DFT (PBEsol) predicts that Cr2WMoN4 in No. 25 ((001)-plane biaxial strain: -1.5%) has a volume of 8.9 A^3/atom. DFT (PBE) gives rock-salt TiC in No. 225 ((001) biaxial strain, ε_∥ = +1.5%, ε_⊥ = 0) a DOS near E_F (about ±0.2 eV) of 0.153 states/eV per atom, an average Fermi velocity of 5.655 10⁵ m/s, a strain energy of 8.578 meV per atom and a mean in-plane normal stress in the tension-positive convention of 8.646 GPa. r2SCAN0 gives In4P3As in No. 38 a calculated minimum vertical band gap of 1.810 eV. r2SCAN+rVV10 gives CuMnV2S7 in No. 5 a net spin moment of 0.37 μ_B/atom. DFT (PBEsol) predicts that Cu2In2S3Se in No. 5 (uniaxially strained by +0.5% along [010]) has a distance from In to its farthest first-shell neighbor of 2.590 Å and an average transverse strain of -0.201 %. DFT (PBEsol) predicts that Zn2Sn3O8 in No. 186 ((0001)-plane biaxial strain: -1%) has a relative change in the (0001) interplanar spacing of 1.167 %. DFT (r2SCAN) predicts that Na4SnO3 in Cc (-2.4% biaxial strain in the (100) plane, other dimensions held) has an electron effective mass m* of 1.41 m_0. DFT (PBEsol) gives Li3Co2NiO6 in No. 12 ((001)-plane biaxial strain: -1.6%) a volume of 7.9 A^3/atom. DFT (PBE) predicts that SnSi5C6 in Cm has a harmonic mean of the directional hole effective masses of 0.706 m_0. DFT (PBEsol) gives TlAl2CAs in P4mm (+1% biaxial strain in the (001) plane) an a-axis lattice constant of 3.883 Å, a length of lattice vector c of 6.752 Å, a mass per unit volume of 5.633 g/cc, a mean nearest-neighbour distance of 2.271 Å, a distance from arsenic to the closest atom in its first coordination shell of 2.510 Å and a distance from As to its farthest first-shell neighbor of 2.510 Å. MACE-MPA-0 (machine-learned potential) gives HfMoO4 in No. 7 a compression modulus of 212 GPa. DFT (PBE) gives Ba2ZrTiO6 in No. 123 an a-axis lattice constant of 4.153 Å, a length of lattice vector c of 8.235 Å, a mass per unit volume of 5.960 g/cc, a mean nearest-neighbour distance of 2.200 Å and a d_min(Ti–any atom) of 1.962 Å. PET-OMAD-S (machine-learned potential) predicts that PbSn4Se5 in I4/mmm has a ΔH_f of -0.46 eV per atom. PET-OMAD-S (machine-learned potential) predicts that Ba2Cu2PSb in P-6m2 (+3% biaxial strain in the (0001) plane) has a strain energy of 14.46 meV per atom and a mean in-plane normal stress in the tension-positive convention of 3.061 GPa. PET-MAD-S 1.6 (machine-learned potential) gives CdSnP2 in No. 160 (uniaxially strained by -0.8% along [1-100]) a strain energy of 0.317 meV per atom and a longitudinal stress in uniaxial tension (+) or compression (−) of -0.494 GPa. PBE+U predicts that Gd3PtAg3 in No. 148 has a largest local spin magnetic moment μ_spin of 6.960 μ_B. GW (G0W0@PBE) gives cinnabar-type HgO (uniaxially strained by +1.5% along [1-100]) a calculated band gap of 2.24 eV. Experimentally, unstrained HgO (montroydite, Pnma) has a band gap of 1.9 eV. r2SCAN+D3(BJ)-ATM predicts that kappa-Al2O3 has a volume of 8.9 A^3/atom. As measured, it has a volume of 8.97 Å³/atom (diffraction). DFT (PBE) gives KNbO2S in No. 99 ((001)-plane biaxial strain: +3%) a calculated minimum vertical band gap of 1.898 eV. DFT (PBE) predicts that KNiO2 in No. 122 (remark: doubtful) has a length of lattice vector c of 7.561 Å. DFT (PBEsol) gives antiperovskite La3PbC an a-axis lattice constant of 5.167 Å, a mass per unit volume of 7.655 g/cc and a mean nearest-neighbour distance of 2.798 Å. DFT (PBEsol) gives Nb5Mo3 in No. 155 a volume of 17.0 A^3/atom. DFT (PBEsol) gives KBe2BO3F2 in R32 a harmonic mean of the directional hole effective masses of 2.560 m_0. MACE-MPA-0 (machine-learned potential) gives TaCoAl2 in No. 119 a C44 of 50.00 GPa and a ν_H of 0.373.